DFT results

In3GaSbAs3 [R3m] (-1% biaxial strain in the (0001) plane) was studied in LDA, where its volume equals 27 Å³/atom.
Within PET-OMAD-S (machine-learned potential), monoclinic RuCoAl2 [P2_1] (+3% biaxial strain parallel to (100)) is found to have a volume of 13 Å³/atom.
Within PBE, cubic zirconium oxide [Fm-3m] (16 GPa) is found to have a volume of 11 Å³/atom. Experiment gives ZrO2 (Fm-3m) at ambient pressure a volume of 11.34 Å³/atom (diffraction).
Within PET-MAD-S 1.6 (machine-learned potential), rhombohedral Ta3V3GaGe [R3] (5 GPa) is found to have a volume of 15 Å³/atom.
rhombohedral ordered Cd0.5Hg0.5S0.5Se0.5 [R3m] (-0.5% uniaxial deformation along [0001]) was studied in Stillinger-Weber (force field), where its volume equals 26 Å³/atom.
orthorhombic ordered WGe0.5Si0.5O4 [Pmmm] was studied in PBE, where its volume equals 10 Å³/atom.
Within PBEsol, tetragonal Fe5Co2PtNi2 [P4mm] is found to have a volume of 11 Å³/atom.
Within SevenNet-0 (machine-learned potential), monoclinic Ga2AlBN4 [Pm] (-2% biaxial strain parallel to (001)) is found to have a volume of 10 Å³/atom.
tetragonal SiWSe5 [I4mm] was studied in PET-OMAD-S (machine-learned potential), where its volume equals 40 Å³/atom.
Within PBEsol, tetragonal ordered BaSe0.5S0.5 [P4/mmm] is found to have a volume of 34 Å³/atom.
orthorhombic ordered Sn0.5Ge0.5 [Imm2] was studied in MACE-MPA-0 (machine-learned potential), where its volume equals 29 Å³/atom.
Within PBEsol, orthorhombic ordered SnZr0.5Ti0.5O3 [Pmm2] (-1.5% uniaxial deformation along [010]) is found to have a volume of 14 Å³/atom.
monoclinic BaFeVF7 [C2] was studied in PBE+U, where its volume equals 14 Å³/atom.
monoclinic WTeMo2O12 [Cm] was studied in PET-MAD-S 1.6 (machine-learned potential), where its volume equals 14 Å³/atom.
orthorhombic NiCu [Pmmn] (-0.75% biaxial strain parallel to (001)) was studied in PBEsol, where its volume equals 11 Å³/atom.
rutile-type cobalt difluoride (-1.5% biaxial strain parallel to (001)) was studied in PET-OMat-S (machine-learned potential), where its volume equals 12 Å³/atom. Experimentally, unstrained CoF2 (P42/mnm) has a volume of 11.68 Å³/atom (diffraction).
Within SevenNet-l3i5 (machine-learned potential), PdNi6In5 [Imm2] is found to have a volume of 17 Å³/atom.
Within MACE-MPA-0 (machine-learned potential), orthorhombic ordered Ba0.5Sr0.5ZrO3 [Pmm2] (-1.2% uniaxial deformation along [001]) is found to have a volume of 15 Å³/atom.
Within PBE, orthorhombic BiInS2Te [Imm2] is found to have a volume of 39 Å³/atom.
In2SSeTe [R3m] was studied in optB88-vdW, where its volume equals 28 Å³/atom.
trigonal Co3Ni5Ge2Si2 [P3m1] was studied in PBEsol, where its volume equals 11 Å³/atom.
Pb2BiNbO6 [P4/mmm] (at 6 GPa) was studied in r2SCAN, where its volume equals 15 Å³/atom.
Within PBE, HgZn3S4 [Cm] is found to have a volume of 22 Å³/atom.
cubic LiCu [Pm-3m] was studied in MACE-MPA-0 (machine-learned potential), where its volume equals 13 Å³/atom.
orthorhombic TiNb3O8 [Immm] was studied in LDA, where its volume equals 11 Å³/atom.
hexagonal NbMoN2 [P6_3/mmc] (+3% biaxial strain parallel to (0001)) was studied in PET-OMAD-S (machine-learned potential), where its volume equals 11 Å³/atom.
Within PBE, tetragonal ordered Al0.5Ga0.5P [P-4m2] is found to have a volume of 21 Å³/atom.
Within PBE+U, tetragonal YFeF6 [P4_2/m] is found to have a volume of 13 Å³/atom.
Within AM05, B2 YAu [Pm-3m] is found to have a volume of 22 Å³/atom. Measurements on it find a volume of 22.54 Å³/atom (diffraction).
orthorhombic LiBiTi2O6 [Pmm2] was studied in SevenNet-0 (machine-learned potential), where its volume equals 14 Å³/atom.
Within PBEsol, hexagonal LuCo3B2 [P6/mmm] is found to have a volume of 10 Å³/atom. When it is measured, the volume is 10.77 Å³/atom (diffraction).
hexagonal bismuth telluride chloride [P6_3mc] was studied in PBE+D3(BJ), where its volume equals 32 Å³/atom.